At the r2SCAN+D3(BJ) level, Nb2TiSnS8 in P-1 (-1.5% uniaxial deformation along [001]) shows a cell length a of 6.734 Å, a b-axis lattice constant of 6.791 Å, a cell length c of 6.922 Å, a D_calc of 4.103 g/cc, a mean nearest-neighbour (NN) spacing of 2.462 Å and a minimum first-shell coordination distance d_min of S of 2.434 Å.
According to HSE06 hybrid DFT, Hf2CN4 in P-3m1 (-2% uniaxial deformation along [0001]) has a cell length a of 3.525 Å, a cell length c of 7.838 Å, a D_calc of 8.369 g/cc, a mean nearest-neighbour (NN) spacing of 1.713 Å, a minimum first-shell coordination distance d_min of C of 1.220 Å and a maximum first-shell bond length around carbon of 1.220 Å.
According to r2SCAN meta-GGA, InGa4P3Sb2 in R3m (under biaxial strain of -1.5% in the (0001) plane) has a cell length a of 4.054 Å, a cell length c of 50.87 Å, a D_calc of 5.023 g/cc, a mean nearest-neighbour (NN) spacing of 2.450 Å, a minimum first-shell coordination distance d_min of Sb of 2.555 Å and a maximum first-shell bond length around antimony of 2.652 Å.
According to r2SCAN meta-GGA, VTl2F4 in I4/mmm (under biaxial strain of +1.6% in the (001) plane) has a cell length a of 4.199 Å, a cell length c of 13.79 Å, a D_calc of 7.317 g/cc, a mean nearest-neighbour (NN) spacing of 2.274 Å, a minimum first-shell coordination distance d_min of V of 2.058 Å and a maximum first-shell bond length around vanadium of 2.100 Å.
According to r2SCAN meta-GGA, YTlSe2 in R-3m has a cell length a of 4.170 Å, a cell length c of 23.23 Å, a D_calc of 6.426 g/cc, a mean nearest-neighbour (NN) spacing of 2.991 Å and an average distance between Y and its 6 nearest neighbours of 2.881 Å. When it is measured, a = 4.2, c = 23.26 Å (α-NaFeO2 type). When YTlSe2 (monoclinic) is measured, the density is 6.34 g/cm³ (X-ray).
According to r2SCAN meta-GGA, Y2ScNiCu2Al3 in Amm2 has a cell length a of 3.960 Å, a b-axis lattice constant of 11.92 Å, a cell length c of 6.858 Å, a D_calc of 5.024 g/cc and a mean nearest-neighbour (NN) spacing of 2.650 Å.
According to HSE06 hybrid DFT, LaAuS2 in Pnnm has a cell length a of 6.322 Å, a b-axis lattice constant of 7.326 Å, a cell length c of 4.445 Å, a D_calc of 6.453 g/cc and a mean nearest-neighbour (NN) spacing of 2.464 Å.
At the r2SCAN meta-GGA level, MgCuVO4 in Cmcm shows a cell length a of 5.700 Å, a b-axis lattice constant of 8.626 Å, a cell length c of 6.244 Å, a D_calc of 4.387 g/cc, a mean nearest-neighbour (NN) spacing of 1.808 Å and an average distance between Cu and its 4 nearest neighbours of 2.045 Å. As measured, it has a = 5.693, b = 8.706, c = 6.279 Å (single crystal, single-crystal X-ray diffraction, on the paper's own axes).
At the GGA-PBEsol level, rock-salt LaSe in Fm-3m shows a cell length a of 6.019 Å, a D_calc of 6.638 g/cc, a mean nearest-neighbour (NN) spacing of 3.009 Å and an average distance between La and its 6 nearest neighbours of 3.009 Å. In experiments on it, a = 6.044 Å (diffraction).
At the r2SCAN meta-GGA level, InAl6N7 in R3m (+1% uniaxial strain along [0001]) shows a cell length a of 3.141 Å, a cell length c of 54.99 Å, a D_calc of 3.974 g/cc, a mean nearest-neighbour (NN) spacing of 1.908 Å, a minimum first-shell coordination distance d_min of Al of 1.867 Å and a maximum first-shell bond length around aluminum of 1.921 Å.
According to r2SCAN meta-GGA, HfNiCuIn in F-43m has a cell length a of 6.284 Å, a D_calc of 11.12 g/cc and a mean nearest-neighbour (NN) spacing of 2.721 Å.
According to r2SCAN meta-GGA, AgNi2AlO4 in I-42m (-1.2% biaxial strain in the (110) plane) has a cell length a of 4.962 Å, a cell length c of 7.704 Å, a D_calc of 5.546 g/cc, a mean nearest-neighbour (NN) spacing of 1.888 Å, a minimum first-shell coordination distance d_min of Ag of 2.334 Å and a maximum first-shell bond length around silver of 2.380 Å.
According to r2SCAN meta-GGA, MgZnO2 in R-3m has a cell length a of 2.996 Å, a cell length c of 29.35 Å, a D_calc of 5.312 g/cc, a mean nearest-neighbour (NN) spacing of 2.110 Å, a minimum first-shell coordination distance d_min of Mg of 2.094 Å and a maximum first-shell bond length around magnesium of 2.110 Å.
At the r2SCAN meta-GGA level, ZnSe (-1.5% uniaxial deformation along [111]) shows a cell length a of 5.651 Å, a D_calc of 5.316 g/cc, a mean nearest-neighbour (NN) spacing of 2.437 Å, a minimum first-shell coordination distance d_min of Zn of 2.437 Å, a maximum first-shell bond length around zinc of 2.450 Å and a mean lateral strain ε_lat of 0.367 %. When unstrained ZnSe (F-43m) is measured, the density is 5.26 g/cm³ (300 K). When unstrained ZnSe (cubic, F-43m) is measured, a = 5.67 Å.
At the r2SCAN meta-GGA level, RhCuTe4 in P2/m shows a cell length a of 5.411 Å, a b-axis lattice constant of 3.971 Å, a cell length c of 7.202 Å, a D_calc of 7.263 g/cc, a mean nearest-neighbour (NN) spacing of 2.622 Å and a conventional unit cell angle β of 91.04 °.
At the r2SCAN meta-GGA level, ZrS2 in Pbca shows a cell length a of 6.188 Å, a b-axis lattice constant of 12.10 Å, a cell length c of 6.450 Å, a D_calc of 4.271 g/cc and a mean nearest-neighbour (NN) spacing of 2.541 Å. Experiment gives ZrS2 (hexagonal, P-3m1) a density of 3.82 g/cm³ (theoretical density).
According to HSE06+D3, HfSe2 in R-3m has a cell length a of 3.737 Å, a cell length c of 19.47 Å, a D_calc of 7.118 g/cc, a mean nearest-neighbour (NN) spacing of 2.660 Å, a minimum first-shell coordination distance d_min of Se of 2.660 Å and a maximum first-shell bond length around selenium of 2.660 Å. As measured, HfSe2 (P-3m1) has a density of 7.46 g/cm³.
At the r2SCAN meta-GGA level, Ag2InGaTe4 in I-4 (at 8 GPa) shows a cell length a of 6.181 Å, a cell length c of 11.89 Å, a D_calc of 6.660 g/cc and a mean nearest-neighbour (NN) spacing of 2.593 Å.
According to GGA-PBEsol, KBiF6 in P312 (remark: doubtful) has a cell length a of 5.813 Å, a cell length c of 5.657 Å and a ⟨d⟩ from the K site to its 6 NNs of 2.660 Å.
At the HSE06 hybrid DFT level, SnSe2 in I-42d (-1.5% uniaxial strain along [110]) shows a cell length a of 6.182 Å, a cell length c of 10.44 Å, a D_calc of 4.607 g/cc, a mean nearest-neighbour (NN) spacing of 2.541 Å, a minimum first-shell coordination distance d_min of Se of 2.541 Å and a maximum first-shell bond length around selenium of 2.541 Å. In experiments on unstrained SnSe2 (trigonal, P-3m1), the density is 6.01 g/cm³.
According to r2SCAN meta-GGA, C15 NbCr2 has a cell length a of 6.914 Å, a D_calc of 7.914 g/cc, a mean nearest-neighbour (NN) spacing of 2.585 Å, a minimum first-shell coordination distance d_min of Cr of 2.444 Å and a maximum first-shell bond length around chromium of 2.444 Å. When it is measured, a = 6.986 Å (MgCu2 type) and the density is 7.7 g/cm³.
At the r2SCAN meta-GGA level, LiO in P-62m (+1% uniaxial deformation along [1-100]) shows a cell length a of 5.340 Å, a cell length c of 3.952 Å, a D_calc of 2.357 g/cc, a mean nearest-neighbour (NN) spacing of 1.765 Å, a minimum first-shell coordination distance d_min of Li of 1.980 Å and a maximum first-shell bond length around lithium of 2.111 Å. As measured, unstrained LiO (P63/mmc) has a density of 2.31 g/cm³.
According to r2SCAN meta-GGA, A15 Cr3Pt in Pm-3n (at 4.5 GPa) has a cell length a of 4.613 Å, a D_calc of 11.88 g/cc, a mean nearest-neighbour (NN) spacing of 2.374 Å, a minimum first-shell coordination distance d_min of Cr of 2.306 Å, a maximum first-shell bond length around chromium of 2.825 Å and a volume strain εV of -1.546 %. Experimentally, Cr3Pt (A15, Pm-3n) at ambient pressure has a = 4.706 Å.
According to r2SCAN+rVV10, SnTiO3 in P21/m (under biaxial strain of +1.2% in the (010) plane) has a cell length a of 6.225 Å, a b-axis lattice constant of 3.638 Å, a cell length c of 6.781 Å, a D_calc of 4.983 g/cc, a mean nearest-neighbour (NN) spacing of 1.888 Å and a minimum first-shell coordination distance d_min of Sn of 2.103 Å.